First-principles data

MACE-MPA-0 (machine-learned potential) run on Ti4TaMo2Al9 (Pmmm) finished: average volume per atom = 15.7 Å³/atom
r2SCAN run on Hf₄CN₃ (Pm-3m, No. 221) finished: average volume per atom = 11.8 Å³/atom
Stillinger-Weber (force field) run on zinc selenide finished: average volume per atom = 22.8 Å³/atom [expt.: volume = 22.76 Å³/atom (diffraction)]
MACE-MPA-0 (machine-learned potential) run on AlScGaInO₆ (Cm, No. 8) finished: average volume per atom = 12.2 Å³/atom
BLYP+D3(BJ) run on SnBeAs₂ (R3m, No. 160) finished: average volume per atom = 22.1 Å³/atom
r2SCAN run on RuTe2 (Pa-3) finished: average volume per atom = 22.3 Å³/atom [expt.: volume = 21.75 Å³/atom (diffraction)]
PBEsol run on alpha′-InAg₃ finished: average volume per atom = 17.7 Å³/atom [expt.: volume = 17.79 Å³/atom (diffraction)]
LDA run on ordered Na₀.₅Li₀.₅TaO₃ (Cmmm, No. 65) finished: average volume per atom = 11.3 Å³/atom